Calculated properties

With RPBE, we obtain for the (001) surface of Ni4GeSi3 [Pm] (slab: large) a DFT (RPBE) adsorption energy for Cl* of -1.27 eV, a RPBE-calculated adsorption energy E_ads for OH of -1.12 eV and a RPBE adsorption energy of Cl relative to that of OH of -0.15 eV. With DFT (r2SCAN), we obtain for a neutral nitrogen vacancy defect (Vac_N) in Mg3AsN [Pnma, no. 62] a vacancy-induced change in total magnetic moment of 0.00 μB. Calculations on a neutral molybdenum vacancy defect (Vac_Mo) in YMoS3 [R-3, no. 148] (Mo-rich) with DFT (r2SCAN) yield an energy of formation of 1.4 eV. With r²SCAN+rVV10, we obtain for PaOI3 [Cmcm] a K_0 of 30 GPa. With hybrid DFT (HSE06), we obtain for KMgAl3N4 [P-1, no. 2] a total magnetic moment per atom of 0.0 Bohr magnetons per atom. With DFT (r2SCAN), we obtain for a neutral selenium vacancy defect (Vac_Se) in Lu2ZnSe4 [P63mc, no. 186] a vacancy-induced change in total magnetic moment of 0.00 μB. Calculations on V3MoC3 [I-43m, no. 217] with DFT (r2SCAN) yield a calculated density of 6.64 g/cm^3, an energy relative to competing phases of 26 meV atom⁻¹, a cohesive energy E_c of 6.59 eV per atom and an electronic density of states at the Fermi level N(E_F) of 0.48 per eV per atom. With DFT-PBEsol, we obtain for the (010) surface plane of ScTi5N3 [C2/m, no. 12] a surface energy of 2.0 J/m^2. Calculations on ε-bismuth(III) oxide with hybrid DFT (HSE06) yield a calculated smallest direct gap of 3.27 eV and a calculated band gap with SOC of 3.18 eV. In the lab, Bi2O3 (α, monoclinic, P21/c) shows a band gap of 2.85 eV. In the lab, Bi2O3 (β, tetragonal, P-421c) shows a band gap of 2.58 eV. Calculations on Sr8Hf3Ge5O24 [I41/a, no. 88] with DFT (r2SCAN) yield an enthalpy of formation of -2.9 eV per atom. With DFT (r2SCAN), we obtain for the (110) surface of TaW2Mo [Immm] a surface energy of 3.5 J/m^2. Calculations on TbMgAlTe4 [Pnma, no. 62] with hybrid DFT (HSE06) (remark: 4f levels left out) yield a calculated energy band gap of 1.9 eV. Calculations on the (010) surface plane of CoOs2Au2Al4 [Cmcm, no. 63] (no spin) with DFT (r2SCAN) yield a work function of 5.2 eV. With DFT (r2SCAN), we obtain for Cd5Ga6O14 [Cmc21, no. 36] a total magnetic moment per atom of 0.0 Bohr magnetons per atom. With r²SCAN+rVV10, we obtain for the (001) surface plane of Ba2Sb [I4/mmm, no. 139] a surface energy of 0.5 J/m^2. With DFT (r2SCAN), we obtain for Fe17Al36 [P4/mmm, no. 123] (no spin) an enthalpy of formation of -0.2 eV per atom. Calculations on MnTi7O16 [P2/m] with DFT (r2SCAN) yield an enthalpy of formation of -3.1 eV per atom. With hybrid DFT (HSE06), we obtain for SrBON [P-1, no. 2] a total magnetic moment per atom of 0.0 Bohr magnetons per atom. Calculations on MgZn4S5 [Pmn21] with DFT (r2SCAN) yield a K_0 of 76 GPa. Calculations on BeGaPTe [R3m] with derived from HSE06, and from the study of doping limits (r²SCAN+rVV10, against HSE06's band edges) yield an energy difference between the n-type and p-type doping limits of 1.22 eV. Calculations on Co6GeSi [I41/amd, no. 141] with DFT (r2SCAN) yield an enthalpy of formation of -0.1 eV per atom. With a hybrid's calculation of manganese's light (HSE06 ΔSCF on r²SCAN+U's structure, scaled to measurement), we obtain for RbTlMgSnO4 [R3c, no. 161] a luminescence energy of divalent manganese of 2.19 eV. Calculations on Ta4SeS [P4mm] with r²SCAN+D4 yield a total magnetic moment per atom of 0.0 Bohr magnetons per atom. With DFT (r2SCAN), we obtain for the (20-1) surface plane of NpV2O6 [C2/m, no. 12] a surface energy of 0.6 J/m^2. With DFT-PBEsol, we obtain for Nb31CrGe15B [Cm, no. 8] a total magnetic moment per atom of 0.0 Bohr magnetons per atom. With RPBE, we obtain for the (103) surface of MgNi2As2 [I4/mmm] a DFT (RPBE) adsorption energy for H* of 0.40 eV. With DFT (r2SCAN), we obtain for Ta5Ge3 [P4mm] an enthalpy of formation of -0.2 eV per atom. With hybrid DFT (HSE06), we obtain for PbSe [Cmcm] a calculated smallest direct gap of 1.22 eV. Experimentally, PbSe (rocksalt, Fm-3m) has a smallest direct gap of 0.29 eV (300 K, direct). Calculations on CsSc20S22 [Pmm2, no. 25] with r²SCAN+rVV10 yield a volume per atom of 19 A^3/atom. Calculations on LiIr4Bi12 [Im-3, no. 204] with r²SCAN+rVV10 yield a total magnetic moment per atom of 0.0 Bohr magnetons per atom. With DFT (r2SCAN), we obtain for Nb2Au2C [P-3m1, no. 164] a calculated density of 12.60 g/cm^3, a cohesive energy E_c of 5.83 eV per atom and an electronic density of states at the Fermi level N(E_F) of 0.359 per eV per atom. Calculations on MgNb2O4 [Pnnm, no. 58] with a fit to the RPA's screening (on r²SCAN's bands) yield a screening parameter of 1.40 Å⁻¹.